{"formula": "monoclinic Zn2Cd3SeSTe3", "sg": "Cm, monoclinic", "xc": "r²SCAN+rVV10", "volume [Å³ per atom]": 28.4}
{"formula": "tetragonal Al2RhTi", "sg": "P4mm, tetragonal", "xc": "AM05", "formation energy [eV per atom]": -0.60}
{"formula": "NaAlPb2O6", "sg": "R3", "xc": "PBEsol", "formation energy [eV per atom]": -1.56}
{"formula": "orthorhombic AuAg3Ca4As4", "sg": "Imm2, orthorhombic", "xc": "SevenNet-l3i5 (machine-learned potential)", "remark": "without LO-TO splitting", "highest zone-center phonon frequency [cm⁻¹]": 194}
{"formula": "rhombohedral InK2CsCl6", "sg": "R3, rhombohedral", "case": "-2% (0001) biaxial strain", "xc": "PBEsol", "static dielectric constant": 5.8}
{"formula": "hexagonal Cu2Pt3La", "sg": "P6/mmm, hexagonal", "xc": "SG4", "density of states within about 0.2 eV of the Fermi level [states/eV per atom]": 0.497}
{"formula": "anticotunnite Li2S", "case": "-0.5% (100) biaxial strain", "xc": "mTASK", "calculated smallest direct gap [eV]": 6.474}
{"formula": "tetragonal Au2BaTe2", "sg": "I4/mmm, tetragonal", "xc": "PET-OMat-S+D3(BJ) (machine-learned potential)", "formation energy [eV per atom]": -0.59}
{"formula": "rhombohedral Cd2CsBO3BrCl", "sg": "R3, rhombohedral", "xc": "r²SCAN", "lowest optical phonon at the zone centre (negative if imaginary) [cm⁻¹]": 21.97}
{"formula": "hexagonal Co6MoTa", "sg": "P-6m2, hexagonal", "xc": "PBEsol", "density of states within about 0.2 eV of the Fermi level [states/eV per atom]": 0.995}
{"formula": "trigonal Ru4TaCN4", "sg": "P3m1, trigonal", "xc": "r²SCAN", "volume [Å³ per atom]": 10.5}
{"formula": "orthorhombic RhPt", "sg": "Pmmn, orthorhombic", "xc": "r²SCAN", "transverse speed of sound in a polycrystal [km/s]": 2.593, "elastic Debye temperature [K]": 353.9}
{"formula": "monoclinic SnBeBaO4", "sg": "Cm, monoclinic", "xc": "HSE06", "density [g/cm³]": 4.884, "mean distance to the nearest neighbour [Å]": 1.806, "lattice constant a [Å]": 9.225, "lattice constant b [Å]": 5.609, "lattice constant c [Å]": 5.277, "β of the conventional cell [°]": 125.0}
{"formula": "half-Heusler BiRhTi", "xc": "PET-OMAD-S (machine-learned potential)", "longitudinal speed of sound in a polycrystal [km/s]": 4.388, "transverse speed of sound in a polycrystal [km/s]": 2.131, "elastic Debye temperature [K]": 263.8}
{"formula": "Hg4TeS3", "sg": "P-43m", "xc": "r²SCAN", "highest zone-centre vibration of the computed cell [cm⁻¹]": 242.9, "energy of mixing from HgTe and HgS in the F-43m structure [meV/atom]": 24.31}
{"formula": "tetragonal Al2MgSe4", "sg": "I-42m, tetragonal", "case": "+1.5% (001) biaxial strain", "xc": "r²SCAN", "volume [Å³ per atom]": 25.7}
{"formula": "Pb4SSe2Te", "sg": "R3m", "case": "+1.5% biaxial strain in the (11-20) plane", "xc": "HSE06", "remark": "without LO-TO splitting", "highest zone-center phonon frequency [cm⁻¹]": 200}
{"formula": "TiAl3-type Pd3In", "sg": "I4/mmm", "xc": "PET-OMAD-S (machine-learned potential)", "formation energy [eV per atom]": -0.47}
{"formula": "LiZrNO", "sg": "Pmmn", "xc": "TASK", "remark": "doubtful", "mean electron effective mass [electron masses]": 0.77}
{"formula": "rhombohedral ZnPt2Ba2", "sg": "R-3m, rhombohedral", "xc": "r²SCAN+rVV10", "volume [Å³ per atom]": 33.0}
{"formula": "tetragonal Fe2Pt5Co", "sg": "I4/mmm, tetragonal", "xc": "BEEF-vdW", "density of states within about 0.2 eV of the Fermi level [states/eV per atom]": 0.788, "spin polarisation near the Fermi level [%]": -40.55, "largest spin moment on one atom [μB]": 3.165}
{"formula": "trigonal Mo3TiS4Te4", "sg": "P3m1, trigonal", "case": "under uniaxial strain of -1% in the [11-20] direction", "xc": "HSE06+D3(BJ)", "calculated band gap [eV]": 0.00}
{"formula": "tetragonal Ta6VTi", "sg": "P4/mmm, tetragonal", "xc": "PBEsol", "volume [Å³ per atom]": 17.0}
{"formula": "trigonal Te", "sg": "P3121, trigonal", "case": "under 0.5 GPa pressure", "experiment": "Te (P3221) at ambient pressure: volume 33.77 Å³/atom (diffraction)", "xc": "B1WC", "volume [Å³ per atom]": 32.0}